compound; symmetry; system; functional; remark; result; lab value
Zn4TeSeS2; Cm, #8; -; r2SCAN meta-GGA; -; "lattice constant a 14.78 Å; lattice constant b 3.993 Å; lattice constant c 6.885 Å; density 4.916 g/cm³; mean distance to the nearest neighbour 2.394 Å; β of the conventional cell 117.7 °"; -
In3GaTe4; I422, #97; +2.25% biaxial strain in the (001) plane; DFT-LDA; -; calculated band gap 0.00 eV; -
wurtzite indium monophosphide; -; -; PET-OMAD-S (machine-learned potential); -; volume 25.4 Å³/atom; InP (F-43m): volume = 25.03 Å³/atom (diffraction)
LiTaO3; R-3c; -2.25% uniaxial strain along [1-100]; PW91; -; volume 10.8 Å³/atom; unstrained LiTaO3 (R3c): volume = 10.56 Å³/atom (diffraction)
Rb2PbCuBr6; Fm-3m, #225; -; DFT (PBEsol); -; formation energy -1.18 eV/atom; -
HfTiSe2Te2; -; two-dimensional structure, +1% biaxial strain in its plane; r2SCAN meta-GGA; doubtful; work function 5.03 eV; -
SnGeS2; P4mm, #99; -; SCAN; -; electron effective mass 0.33 m_e; -
sodium metaborate; Amm2, #38; -; MACE-MPA-0 (machine-learned potential); -; volume 11.5 Å³/atom; NaBO2 (R-3c): volume = 11.08 Å³/atom (diffraction)